compound & space group & system & theory & remark & result & expt. \\
\hline
MgCdZnO3 & No. 156 & - & MACE-MPA-0 (machine-learned potential) & - & volume per atom 11.1 A^3/atom & - \\
Bi3SbTe6 & No. 8 & 2D form, 2-layer slab & PBEsol+D3(BJ) & doubtful & ionization energy 5.04 eV & - \\
ordered Si0.5Sn0.5(100) & No. 40 & 4.2 Å slab, dangling bonds saturated with H & PET-OMat-S (machine-learned potential) & - & surface energy γ relative to the bulk crystal and gas-phase H2 0.117 J m⁻² & - \\
beta-Ga2O3 & C2/m & (100) surface, 11.9 Å film & DFT (PBE) & - & EA 4.83 eV & electron affinity 4 eV (single crystal, (100) face, photoemission spectroscopy) \\
tetragonal FeTe & P4/nmm & sheet, 4 layers & PBE+D3(BJ) & - & total magnetic moment per atom 0.99 μB per atom & - \\
Ag2GaAlS4 & No. 82 & neutral Ag on the S site, cell size N_atoms = 32 & r2SCAN+D4 & - & total magnetic moment per cell 1 Bohr magnetons; highest spin moment of any atom 0.094 Bohr magnetons & - \\
VSnS4 & C2/m & sheet, 2 layers & PBE+D3(BJ) & - & energy of cleavage 0.40 J m⁻² & - \\
WTeS & No. 12 & 2D form, thickness 1 layer & PBE+D3(BJ) & - & EA 3.42 eV & - \\
antimony tritelluride & No. 166 & 2D form, thickness 1 layer & PBE+D3 & - & EA 3.31 eV & - \\
PtNiCu2(110) & No. 25 & 4.2 Å thick & DFT (PBEsol) & - & average nearest-neighbor distance ⟨dNN⟩ 2.512 angstrom; separation of the film's two opposite outermost atomic planes 2.161 angstrom; smallest interatomic separation 2.462 angstrom & - \\
Ba2CuO2Se & P4/mmm & neutral Ba vacancy, 24-atom cell, from the pure elements & DFT (PBE) & - & ΔEf 6.10 eV & - \\
Fe2CoNi & No. 44 & - & r2SCAN meta-GGA & doubtful: it includes the strain energy of another functional's geometry & ΔEf 0.05 eV per atom & - \\